DFT results

- PtInSi in F-43m, cubic: r2SCAN+rVV10 density of states within about 0.2 eV of the Fermi energy 0.338 states/eV per atom, average Fermi velocity 9.531 10⁵ m/s, polarization-averaged intraband plasma energy 6.863 eV, direction-averaged ρλ 11.27 10⁻¹⁶ Ω m²
- YLaRu2Sn2 in P4mm: r2SCAN+SOC cell volume per atom 24.1 Å³/atom
- Ga2Al2P3Bi in P3m1, trigonal: mBEEF density of states within about 0.2 eV of the Fermi energy 0.126 states/eV per atom
- Hf3PbO8 in I-42m, tetragonal: r2SCAN meta-GGA theoretical bandgap 2.63 eV
- SbAs3O4F4 in P1, triclinic: rev-vdW-DF2 theoretical minimum direct band gap 3.931 eV
- Al3N2As in Cm: DFT (PBEsol) (remark: without LO-TO splitting) highest phonon wavenumber at q = 0 (without LO–TO splitting) 730 cm-1
- Ca3SrNb2O9 in P-3m1: DFT-LDA cell volume per atom 14.3 Å³/atom
- CuAu-ordered CuInS2, under biaxial strain of +3% in the (110) plane: SevenNet-l3i5+D3(BJ) (machine-learned potential) (remark: without LO-TO splitting) highest phonon wavenumber at q = 0 (without LO–TO splitting) 294 cm-1 [experiment: unstrained CuInS2 (I-42d): highest zone-centre phonon 328 cm⁻¹ (infrared spectroscopy)]
- TiGeO4 in I-4m2, tetragonal: DFT (PBEsol) Γ-point frequency of the computational cell's topmost phonon branch 809.9 cm-1, mixing energy relative to TiO2 and GeO2 in the I41/amd structure 10.16 meV atom⁻¹
- BaAu2GaGe in I-4m2, tetragonal, under biaxial strain of -2.25% in the (110) plane: DFT (PBEsol) density of states within about 0.2 eV of the Fermi energy 0.455 states/eV per atom, E(ε) − E(0) 4.708 meV atom⁻¹, mean in-plane stress (negative in compression) -1.425 GPa
- MgY2Zn in Fm-3m, cubic: optB86b-vdW density of states within about 0.2 eV of the Fermi energy 1.127 states/eV per atom, average Fermi velocity 2.537 10⁵ m/s
- ZrSe2I2 in C2/m, monoclinic, under biaxial strain of +2% in the (001) plane: HSE06+D3(BJ) (remark: without LO-TO splitting) highest phonon wavenumber at q = 0 (without LO–TO splitting) 331 cm-1
- Li2ZnGeS4 in I-42m, tetragonal: r2SCAN meta-GGA (remark: doubtful) effective mass of electrons 0.42 m0
- CuGa3Sb2Te2 in P-4m2, tetragonal: DFT (PBEsol) (remark: without LO-TO splitting) highest phonon wavenumber at q = 0 (without LO–TO splitting) 225 cm-1
- ZnHfN2 in R-3m: DFT (PBEsol) minimum optical phonon frequency ω_min at the Γ point (imaginary modes negative) 89.16 cm-1
- HfTiGe2O8 in I-4, on the lattice of HfZrGe2O8: AM05 theoretical minimum direct band gap 2.596 eV